Within DFT (LDA), YSeF (P-6m2, #187) is found to have a V/N of 17.2 A^3/atom. In experiments on YSeF (Pnma), the volume is 21.28 Å³/atom (diffraction).

Within PBEsol0, Ga5N3As2 (R3m, #160) is found to have a V/N of 15.0 A^3/atom.

Within DFT (LDA), intermetallic V6MoRh (Cmmm, #65) is found to have a V/N of 12.9 A^3/atom.

SnPb5Si2 (tin lead silicide) (Amm2, #38) was studied in DFT-HSE06, where its V/N equals 34.6 A^3/atom.

intermetallic Sc8Zr2ZnHg (I4/mmm, #139) (uniaxial strain ∥ [110]: -1%) was studied in HSE12s, where its V/N equals 23.5 A^3/atom.

Within r2SCAN+rVV10, PbAs2Te4 (R-3m) is found to have a V/N of 29.7 A^3/atom.

ordered CdSe0.2Te0.8 (R3m, #160) (-1% (0001) biaxial strain) was studied in PET-OMat-S (machine-learned potential), where its V/N equals 34.6 A^3/atom.

Within r2SCAN+rVV10, ordered W0.5Mo0.5Te2 (Cmm2, #35) is found to have a V/N of 26.3 A^3/atom.

Within SevenNet-0 (machine-learned potential), Mg2CdZnSe4 (magnesium cadmium zinc selenide) (Cm, #8) is found to have a V/N of 26.8 A^3/atom.

Within DFT (LDA), Rb2MgGeTe4 (I-42m, #121) (+1.6% (100) biaxial strain) is found to have a V/N of 33.4 A^3/atom.

intermetallic La3In2Ga (P-3m1, #164) was studied in MACE-MPA-0 (machine-learned potential), where its V/N equals 29.6 A^3/atom.

CdIn2SiAs2P2 (Fmm2, #42) was studied in DFT-PBEsol, where its V/N equals 24.4 A^3/atom.